1. trigonal GeGa4STe6 (P-3m1, No. 164): DFT-HSE06 calculated energy band gap 0.00 eV
2. monoclinic InB3As4 (Cm, No. 8): DFT-HSE06 calculated energy band gap 0.33 eV
3. rhombohedral TaS2 (tantalum sulfide) (R-3m, No. 166): optB86b-vdW calculated energy band gap 0.00 eV
4. Ba3Lu4O9 (R3), +1.5% shear strain between [1-100] and [0001]: DFT-HSE06 calculated energy band gap 5.00 eV [measured: unstrained Ba3Lu4O9 (R3): band gap 5.64 eV (powder, diffuse reflectance)]
5. monoclinic ScNbO4 (scandium niobium oxide) (C2/m, No. 12): DFT-HSE06 calculated energy band gap 4.81 eV [measured: ScNbO4 (P2/c): optical gap 4.8 eV (from a fit with excitons, not a Tauc plot, at room temperature, by diffuse reflectance, on a powder)]
6. In2Ga3Al2Sb7 (R3m): DFT-r2SCAN (remark: doubtful: the gap is so narrow that the bands may be crossed or inverted) calculated energy band gap 0.10 eV
7. tetragonal Na3ReO4 (sodium rhenium oxide) (I-42m, No. 121): r2SCAN0 calculated energy band gap 3.99 eV
8. orthorhombic ordered In0.25Ga0.5Al0.25As (Amm2, No. 38), uniaxial strain ε = -1% along [100]: DSH calculated energy band gap 1.38 eV